monoclinic CdHgTe2 [Cm] was studied in r²SCAN, where its V/N equals 35 Å3/atom.
Measurements on SrTiO3 (Pm-3m) find a volume of 11.91 Å³/atom (diffraction). Within MACE-MPA-0 (machine-learned potential), tetragonal SrTiO3 [P4mm] is found to have a V/N of 12 Å3/atom.